Computed values

The (001) surface of wulfenite (MoO4Pb) (6.0 Å thick film) was studied in PBEsol, where its ionisation energy equals 7.09 eV.

The (11-20) surface of wurtzite MgSe (space group P6_3mc) (4.2 Å thick film) was studied in PBEsol, where its ionisation energy equals 6.43 eV.

Within r²SCAN+D3(BJ), the (11-20) surface of AlBAsSb (space group R3m) (7.8 Å film) is found to have an ionisation energy of 5.19 eV.

The (110) surface of orthorhombic GeO4Si (space group C222_1) (5.1 Å thick film) was studied in vdW-DF-cx (remark: doubtful: it includes the strain energy of another functional's geometry), where its surface energy equals 0.65 J/m².

Te on the Se site (TeSe) (site 1 of 6) in trigonal NbS2Se6W3 (space group P3m1) (substitution level 1/18) was studied in GFN1-xTB (tight binding), where its mean density of states in a window of roughly ±0.4 eV centred on EF equals 0.367 states/eV per atom.

Within PBEsol, monoclinic GeMoSi7W3 (space group Pm) is found to have a mean density of states in a window of roughly ±0.4 eV centred on EF of 0.141 states/eV per atom.

Within PBE+D3(BJ), a free-standing 2D crystal of rhombohedral BiSbSe2Te (space group R3m) (3 ML) is found to have a cleaving energy of 0.44 J/m².

Within r2SCAN, Ta on the Ti site (TaTi) in orthorhombic O4RuTi (space group Cmmm) (substitution level 1/4) is found to have a mean density of states in a window of roughly ±0.4 eV centred on EF of 0.347 states/eV per atom, an electron spin polarization in an energy window around EF of -79.04 %, a total magnetic moment per cell of 6.975 μB and a largest atomic spin magnetic moment of 1.052 μB.

A neutral Al vacancy (site 2 of 3) in GaAl6BP8 (space group P-42m) (32-atom cell, from the pure elements) was studied in LDA (remark: doubtful: it includes the strain energy of another functional's geometry), where its formation enthalpy equals 5.03 eV.

α-Si2Sr was studied in r2SCAN, where its theoretical energy gap between occupied and unoccupied states equals 0.047 eV.

Within PBE+D3(BJ), K2Pb3C3O9F2 (space group P63/mmc) is found to have a V/N of 15.0 Å³ per atom. In the lab, it shows a volume of 14.87 Å³/atom (293 K, diffraction).

Pb on the Sc site (PbSc) in rhombohedral GaO4ScZn (space group R3m) (substitution level 1/4) was studied in LDA (remark: doubtful), where its total magnetic moment per cell equals 0.123 μB and its largest atomic spin magnetic moment equals 0.030 μB.

Within PBE, monoclinic Au2PdPt12 (space group C2/m) (remark: doubtful) is found to have a mean density of states in a window of roughly ±0.4 eV centred on EF of 1.349 states/eV per atom.

monoclinic Al2CHf6N (space group C2/m) was studied in PBE (remark: doubtful: it includes the strain energy of another functional's geometry), where its E_form equals -0.79 eV atom⁻¹.

Within BLYP+D3, Cd on the Al site (CdAl) (site 2 of 2) in trigonal AlInN2 (space group P3m1) (substitution level 1/8) (remark: doubtful: it includes the strain energy of another functional's geometry) is found to have a ΔE_sub of 4.78 eV.

Within PET-OMAD-S (machine-learned potential), the (11-20) surface of trigonal Mg2N2Sr (space group P-3m1) (7.3 Å thick film) is found to have a surface energy of 1.38 J/m².

Sb on the Te site (SbTe) in cubic RuTeTi (space group F-43m) (substitution level 1/8) was studied in r2SCAN, where its ΔE_sub equals 0.46 eV.

Within PBE, Sb on the Te site (SbTe) in a sheet of STeW (with 8.33% antimony) (remark: doubtful) is found to have a vacuum work function of 5.60 eV.

monoclinic COSSi2 (space group Cc) was studied in PBE (remark: doubtful), where its conduction-band effective mass equals 0.62 mₑ.

The (010) surface of CsRbSiBrI5 (space group Imm2) (7.9 Å film) was studied in HSE06@PBE, where its theoretical smallest direct gap equals 1.486 eV.

tetragonal HfO8TiZr2 (space group I-42m) was studied in HSEsol, where its theoretical widest gap in the density of states around EF equals 5.132 eV and its theoretical energy gap between occupied and unoccupied states equals 5.132 eV.

CuAg3I4 (space group P-43m) was studied in PBE, where its theoretical VBM–CBM gap equals 1.09 eV.

Within PBEsol, the (010) surface of monoclinic Al5As6In (space group Cm) (6.1 Å thick film) is found to have an ionisation energy of 5.34 eV.

A free-standing 2D crystal of monoclinic S3Sb2 (space group C2/m) (2 ML) was studied in HSE06@PBE, where its ionisation energy equals 6.26 eV.

Within LDA, a neutral Ba vacancy in CsBaSb4 (space group Pm) (36-atom cell) is found to have a mean density of states in a window of roughly ±0.4 eV centred on EF of 0.412 states/eV per atom.

Within PBE, the (100) surface of orthorhombic GeSc2Se2Te2 (space group Imm2) (8.6 Å thick film) is found to have an ionisation energy of 4.63 eV.

Within LDA, a slab model of the (001) surface of CuNi (~8 Å thick ({311} of the parent cubic lattice), outermost Cu replaced by Mn) is found to have a vacuum work function of 4.42 eV.

Within PBEsol, monoclinic GeNiPt3Si3 (space group Pm) (remark: doubtful: it includes the strain energy of another functional's geometry) is found to have an energy relative to the composition-weighted average of Ni4GeSi3 and Pt4GeSi3 in their Pm forms of 2.884 meV per atom.

orthorhombic GeLa2Ni4Si3 (space group Amm2) was studied in PET-OMat-S (machine-learned potential), where its E_form equals -0.76 eV atom⁻¹.

The (010) surface of monoclinic CdHg2Te5Zn2 (space group Cm) (6.6 Å thick film) was studied in PBE, where its theoretical VBM–CBM gap equals 1.65 eV.

tetragonal SeTeZn2 (space group P-4m2) was studied in PBE, where its theoretical widest gap in the density of states around EF equals 0.996 eV and its theoretical energy gap between occupied and unoccupied states equals 0.996 eV. Measurements on ZnSe0.5Te0.5 (alloy, F-43m) find a band gap of 2.12 eV.

Within LAK, Bi on the Si site (BiSi) in willemite-II N4Si3 (substitution level 1/12) is found to have a ΔE_sub of 7.49 eV.